Simulation summary

compound & symmetry & case & experiment & method & remark & magnetic moment [μ_B/atom] \\
\hline
Cu$_2$CoSiSe$_4$ & No. 121 & - & - & r2SCAN+rVV10 & not the ground state & 0.37 \\
Ag2FeBr4 & Cmmm & - & - & PBEsol & - & 0.57 \\
cubic FeBaO$_3$ & - & - & saturation moment per atom = 0.7 μB (cubic perovskite, powder, in a saturating field, magnetisation) & r2SCAN+rVV10 & - & 0.80 \\
Mn$_2$OSe & No. 122 & - & - & PBEsol+SOC & not the ground state & 2.48 \\
InPd$_2$Mn & No. 225 & under 2.5 GPa pressure & - & r2SCAN & - & 1.11 \\
Ti6Zn4AlCd & C2/m & - & - & HSE06 & doubtful & 0.51 \\
CoCu$_3$ & No. 47 & - & - & r2SCAN & - & 0.47 \\
ε-Fe$_3$N & - & - & saturation moment per atom = 1.51 μB (average per Fe atom) & HSE06 & - & 2.42 \\
gamma′-AlNi$_3$ & - & under biaxial strain of +2.4% in the (110) plane & unstrained AlNi3 (L12, Pm-3m): saturation moment per atom = 0.0575 μB & SOGGA & - & 0.18 \\
AlMn & No. 221 & - & - & LDA & - & 0.90 \\
MnFe2Si & Fm-3m & +0.8% biaxial strain in the (110) plane & unstrained MnFe2Si (Fm-3m): saturation moment per atom = 0.55 μB (polycrystal, 3 K, vibrating sample magnetometry) & HSE06 & - & 2.21 \\
MnRh2Al & Fm-3m & - & - & OFR2 & - & 1.02 \\
Ni3Cu2 & R-3m & at 8 GPa & - & HISS & - & 0.61 \\
Mn6Zn2CN & Fm-3m & - & - & PBEsol & doubtful: two programs disagree under PBEsol & 0.86 \\
SnCrO$_2$ & No. 194 & - & - & r2SCAN & - & 0.75 \\
PtNi4 & I4/m & -1.5% uniaxial strain along [110] & - & PBEsol & - & 0.58 \\
BiMn$_2$S & No. 12 & - & - & HSEsol & - & 2.32 \\
TaCo2In & Fm-3m & on the lattice of TaRu2In & - & PBEsol & - & 0.50 \\
CuNi & No. 51 & in the unit cell of PtCu & - & r2SCAN & - & 0.30 \\
FeTa$_3$ & No. 123 & - & - & PBEsol+SOC & - & 0.12 \\
RuFeSc$_2$ & No. 123 & - & - & MS0 & - & 0.28 \\
Zn$_2$NiHf & No. 216 & in the unit cell of HfPdZn$_2$ & - & PBEsol & - & 0.00 \\
BaFeRuO6 & P312 & - & - & MGGAC & - & 0.67 \\
WMn$_3$B$_8$ & No. 69 & - & - & optB88-vdW & - & 0.60 \\